DFT results

Q: What does r2SCAN meta-GGA give for Al3SmSrO7 (Cmm2)?
A: The V/N is 13.2 Å³/atom.

Q: What does r2SCAN meta-GGA give for Ga3RhSc (Pnma)?
A: The V/N is 17.2 Å³/atom.

Q: What does r²SCAN+rVV10 give for Cu2RhZr (Pmmn)?
A: The V/N is 14.4 Å³/atom.

Q: What does r2SCAN meta-GGA give for PtLaSi2 (Cmcm)?
A: The V/N is 19.7 Å³/atom.

Task: estimate the r2SCAN meta-GGA result for ZrHf2Ge2 (P4/mbm).
Answer: V/N 18.9 Å³/atom

As measured, SrO (Fm-3m) has a volume of 17.19 Å³/atom (298 K, diffraction).
Q: What does r²SCAN0 give for rock-salt SrO (Fm-3m)?
A: The V/N is 16.9 Å³/atom.

Q: What does r²SCAN+rVV10 give for Fe3HoB2 (P6/mmm)?
A: The V/N is 11.5 Å³/atom.

Task: estimate the r²SCAN+rVV10 result for GaSr2 (C2/m).
Answer: V/N 39.8 Å³/atom